Task: estimate the DFT-PBE result for WRu<sub>3</sub> (Pm-3m).
Answer: volume 14.4 Å³/atom

Q: What does DFT-r2SCAN give for In<sub>3</sub>Al<sub>3</sub>N<sub>5</sub>P (P3m1) (+0.75% (0001) biaxial strain)?
A: The volume is 14.6 Å³/atom.

Task: estimate the AM05 result for ordered Ta<sub>0.5</sub>Nb<sub>0.5</sub>N (Imm2).
Answer: volume 10.7 Å³/atom

Task: estimate the SevenNet-l3i5 (machine-learned potential) result for gamma-tellurium dioxide (P2<sub>1</sub>2<sub>1</sub>2<sub>1</sub>) (+2% (100) biaxial strain).
Answer: volume 17.4 Å³/atom
As measured, unstrained TeO2 (P212121) has a volume of 15.23 Å³/atom (diffraction).

Q: What does DFT-PBE give for ordered GaP<sub>0.2</sub>As<sub>0.8</sub> (R3m) (+1% (0001) biaxial strain)?
A: The volume is 23.5 Å³/atom.

Q: What does MACE-MPA-0 (machine-learned potential) give for anti-NiAs-type niobium nitride (under uniaxial strain of +1.6% in the [1-100] direction)?
A: The volume is 11.0 Å³/atom.
When unstrained NbN (P63/mmc) is measured, the volume is 10.55 Å³/atom (diffraction).

Q: What does MACE-MPA-0 (machine-learned potential) give for IrCo<sub>2</sub>PdSi<sub>8</sub> (P4/mmm)?
A: The volume is 14.3 Å³/atom.

Task: estimate the DFT-PBEsol result for HfSnS<sub>4</sub> (P-4m2).
Answer: volume 20.8 Å³/atom

Q: What does DFT-PBEsol give for GdZnTl (P6<sub>3</sub>/mmc) (+0.8% (0001) biaxial strain)?
A: The volume is 22.7 Å³/atom.

Q: What does PET-OMAD-S (machine-learned potential) give for Na2PtH4 (I4/mmm) (-1.5% biaxial strain in the (100) plane)?
A: The volume is 12.5 Å³/atom.
Measurements on unstrained Na2PtH4 (I4/mmm) find a volume of 13.49 Å³/atom (diffraction).

Q: What does DFT (LDA) give for PtCu (P4mm)?
A: The volume is 13.0 Å³/atom.

Task: estimate the DFT-PBEsol result for Mg<sub>3</sub>F<sub>2</sub>Br<sub>4</sub> (I4/mmm).
Answer: volume 25.1 Å³/atom

Task: estimate the PET-MAD-S 1.6 (machine-learned potential) result for PdNiGe<sub>2</sub> (Pmc2<sub>1</sub>) (-4.5% (001) biaxial strain).
Answer: volume 14.2 Å³/atom

Task: estimate the MACE-MPA-0 (machine-learned potential) result for BaSrHfNbO<sub>6</sub> (Pmmm).
Answer: volume 14.3 Å³/atom

Task: estimate the DFT-r2SCAN result for CdGeO3 (R-3c) (+2% biaxial strain in the (0001) plane).
Answer: volume 10.7 Å³/atom
Experiment gives unstrained CdGeO3 (C2/c) a volume of 13.41 Å³/atom (diffraction).

Task: estimate the DFT-PBEsol result for ordered Ga<sub>0.5</sub>Al<sub>0.5</sub>Sb (P-4m2).
Answer: volume 28.8 Å³/atom

Task: estimate the DFT-r2SCAN result for PbZnTe2 (I4/mcm).
Answer: volume 28.6 Å³/atom

Q: What does rigid-ion Morse (force field) give for magnesium metagermanate (C2/m)?
A: The volume is 11.1 Å³/atom.
Experimentally, MgGeO3 (C2/c) has a volume of 10.88 Å³/atom (293 K, diffraction).

Task: estimate the DFT-PBEsol result for nickel disilicide (Fm-3m).
Answer: volume 13.1 Å³/atom
Measurements on it find a volume of 13.17 Å³/atom (diffraction).

Task: estimate the DFT-PBEsol result for GaAlAsSb (P3m1).
Answer: volume 25.7 Å³/atom

Task: estimate the DFT-PBE result for NbWMoC<sub>3</sub> (P3m1).
Answer: volume 10.8 Å³/atom

Q: What does SevenNet-0 (machine-learned potential) give for HfZr<sub>2</sub>N<sub>3</sub> (P-3m1) (+1% (0001) biaxial strain)?
A: The volume is 12.2 Å³/atom.

Q: What does DFT-PBEsol give for alumina (R3m) (-3% (0001) biaxial strain)?
A: The volume is 8.7 Å³/atom.
Experimentally, unstrained Al2O3 (R-3c) has a volume of 8.47 Å³/atom (diffraction).

Q: What does DFT (LDA) give for Ti<sub>3</sub>NbAl<sub>2</sub>C<sub>2</sub> (P-3m1) (P-3m1-type order, 17% pairs of dissimilar atoms)?
A: The volume is 13.5 Å³/atom.

Task: estimate the PET-OMat-S (machine-learned potential) result for ordered CdS<sub>0.5</sub>Se<sub>0.5</sub> (R-3m) (P = 2 GPa).
Answer: volume 21.6 Å³/atom

Q: What does optB86b-vdW give for VTaC2 (P4/mmm)?
A: The volume is 10.2 Å³/atom.

Q: What does GFN1-xTB (tight binding) give for Si<sub>2</sub>CGe (R3m)?
A: The volume is 17.6 Å³/atom.

Task: estimate the DFT-PBEsol result for TiTaNbN<sub>3</sub> (Imm2) (under uniaxial strain of -0.5% in the [010] direction).
Answer: volume 10.2 Å³/atom

Task: estimate the DFT (LDA) result for SrSc<sub>2</sub>TiO<sub>6</sub> (R3).
Answer: volume 11.8 Å³/atom

Task: estimate the DFT-PBEsol result for β-AlGaO<sub>3</sub>.
Answer: volume 10.1 Å³/atom

Task: estimate the PET-OMat-S (machine-learned potential) result for Fe<sub>6</sub>PtNi (P4/mmm) (remark: doubtful: it relaxed to a cell whose proportions differ from the given one's by over 8%).
Answer: volume 12.3 Å³/atom

Q: What does DFT-PBE give for Sn2CSe6 (C222)?
A: The volume is 35.1 Å³/atom.